DFT results

CuInSe2 [P3m1] / GGA-PBEsol (remark: without LO-TO splitting) / highest phonon wavenumber at q = 0 (without LO–TO splitting): 225 cm⁻¹; vs measured: CuInSe2 (I-42d): highest zone-centre phonon 212 cm⁻¹ (unpolarised far-infrared reflectivity)
Ti6Cd2Cu [Fmmm], +0.75% strain applied along the [010] axis / GGA-PBEsol (remark: without LO-TO splitting) / highest phonon wavenumber at q = 0 (without LO–TO splitting): 280 cm⁻¹
TiNb5 [Cmmm], pressure: 10 GPa / SevenNet-l3i5 (machine-learned potential) (remark: without LO-TO splitting) / highest phonon wavenumber at q = 0 (without LO–TO splitting): 217 cm⁻¹
NdNi4Ag [F-43m] / GGA-PBEsol (remark: without LO-TO splitting) / highest phonon wavenumber at q = 0 (without LO–TO splitting): 314 cm⁻¹
TiGaSi [Cmcm], under biaxial strain of +1.2% in the (001) plane / SevenNet-0 (machine-learned potential) (remark: without LO-TO splitting) / highest phonon wavenumber at q = 0 (without LO–TO splitting): 324 cm⁻¹
Al2B5N6P [R3m], -1.5% biaxial strain in the (0001) plane / PET-OMat-S (machine-learned potential) (remark: without LO-TO splitting) / highest phonon wavenumber at q = 0 (without LO–TO splitting): 1172 cm⁻¹
MgPb2Sn2Se5 [Imm2] / GGA-PBEsol (remark: without LO-TO splitting) / highest phonon wavenumber at q = 0 (without LO–TO splitting): 211 cm⁻¹
Rh2ZnGe [P4/mmm] / r2SCAN meta-GGA (remark: without LO-TO splitting) / highest phonon wavenumber at q = 0 (without LO–TO splitting): 232 cm⁻¹